Calculations on a neutral Zn vacancy (next to 2 Rh and 10 Zn) in RhZn7 (Fm-3m) (32-atom cell, Rh-rich) with vdW-DF-cx (remark: doubtful: it includes the strain energy of another functional's geometry) yield a formation energy of 1.13 eV. With DFT-HSE06, we obtain for tetragonal V$_3$B$_2$ (P4/mbm, #127) (remark: doubtful: it includes the strain energy of another functional's geometry) a formation energy of -0.89 eV/atom. In experiments on V3B2 (P4/mbm), the formation enthalpy is -303.76 kJ/mol (298 K). With vdW-DF3-opt2, we obtain for the neutral V$_\text{Mg}$ defect (site 2 of 2) in monoclinic Mg$_2$Cd$_3$Te$_5$ (Cm, #8) (supercell of 30 atoms) a calculated widest gap near the Fermi level of 1.142 eV and a calculated gap between filled and empty levels of 0.000 eV. Experiment gives Cd0.6Mg0.4Te (alloy, F-43m) a band gap of 2.35 eV (film, 5 K). Calculations on orthorhombic RbBeCl$_3$(0 1 0) surface (Cmc2$_1$, #36) (6.9 Å thick layer) with HSE12s yield a calculated band gap of 6.55 eV. Calculations on the neutral V$_\text{Rh}$ defect in tetragonal Mg$_6$RhAg (I4/mmm, #139) (supercell of 72 atoms) with DFT-r2SCAN yield a mean outward shift of the defect site's first shell of neighbours of 0.027 Å and a largest shift of a host atom of 0.090 Å. Calculations on the (10-10) surface of BaNi2Ge (P63/mmc) (3.6 Å film) with DFT (LDA) (remark: doubtful: it includes the strain energy of another functional's geometry) yield a surface energy of 1.82 J/m2. Calculations on a (001)-cut slab of Ra$_2$AuO$_3$ (~13 Å thick, indexed on the ordered crystal's axes, outermost Ra replaced by Ba) with DFT-PBEsol yield a work function of 1.77 eV. With BEEF-vdW, we obtain for EuCuOSe (P4/nmm) a density of states within about 0.2 eV of the Fermi level of 1.381 states/eV per atom, a spin polarisation near the Fermi level of 82.85 % and a largest spin moment on one atom of 6.218 μB. Calculations on Hf2W2C3Si (P63/mmc) with DFT-PBEsol yield a formation energy of -0.38 eV/atom. Calculations on Fe5Ni3Ir3Ga (C2) with PET-OMat-S (machine-learned potential) yield a bulk modulus of 123 GPa. Calculations on a free-standing 2D crystal of monoclinic Sb$_2$SeTe$_2$ (P2$_1$/m, #11) (number of layers: 2) with HSE12s yield an electron affinity of 4.40 eV. With DFT-PBEsol, we obtain for tetragonal Sr$_2$MgPd$_3$Ge$_4$ (P$\bar{4}$m2, #115) a density of states within about 0.4 eV of the Fermi level of 0.481 states/eV per atom. With rMS-RPBEl, we obtain for CsNaPtAs2 (Cmcm) a hole mass (harmonic mean over directions) of 0.634 m_e. With HISS, we obtain for NaCl-type SrS(1 1 0) surface (4.2 Å thick layer) (remark: doubtful: it includes the strain energy of another functional's geometry) a surface energy of 0.76 J/m2. Calculations on Au substituting for Zn (site 2 of 2) in Rh3Zn (R-3m) (1 in 9) with DFT-PBEsol yield a substitution energy of 1.23 eV. Calculations on tetragonal Ti$_4$WGe$_3$(1 0 1) surface (I4/mcm, #140) (11.3 Å thick layer) with EV93 yield a work function of 3.47 eV. Calculations on the Se$_\text{B}$ defect in cubic Co$_{20}$Al$_3$B$_6$ (Fm$\bar{3}$m, #225) (1/6 substitution) with DFT-HSE06 yield a density of states within about 0.4 eV of the Fermi level of 0.245 states/eV per atom, a spin polarisation near the Fermi level of -29.84 % and a largest spin moment on one atom of 1.947 μB. With optB88-vdW, we obtain for the Ga$_\text{Sn}$ defect in orthorhombic LaIr$_2$SnSb (Cmme, #67) (1/6 substitution) a density of states within about 0.4 eV of the Fermi level of 0.624 states/eV per atom. With r2SCAN+D3(BJ)-ATM, we obtain for the Sb$_\text{Hg}$ defect in orthorhombic HgZnSSe (P222$_1$, #17) (1/8 substitution) a calculated widest gap near the Fermi level of 1.035 eV and a calculated gap between filled and empty levels of 0.000 eV. Calculations on orthorhombic Li$_2$SrAsH(1 0 0) surface (Cmcm, #63) (4.2 Å thick layer) with DFT-HSE06 yield a calculated band gap of 2.09 eV. Calculations on the Sn$_\text{Al}$ defect (next to 6 Al, 3 Hf and 3 Ti) in rhombohedral HfTi$_4$Al$_2$C$_3$ (R3m, #160) (1/8 substitution) with DFT-r2SCAN yield a lattice constant a of 3.117 Å, a lattice constant c of 49.05 Å, a mean distance from the doped site to its 12 nearest neighbours of 3.045 Å and a change in volume per atom of 0.588 %. With AM05, we obtain for orthorhombic CaGa$_2$Sn(1 0 0) surface (Pnma, #62) (10.7 Å thick layer) a calculated band gap of 0.00 eV. With DFT-HSE06, we obtain for Te substituting for Si (site 1 of 2) in SiO2 (C2/c) (1 in 12) a substitution energy of 7.31 eV. With PET-MAD-S 1.6 (machine-learned potential), we obtain for monoclinic SrAg$_3$Ga$_2$(1 1 0) surface (C2/m, #12) (8.2 Å thick layer) a surface energy of 0.93 J/m2.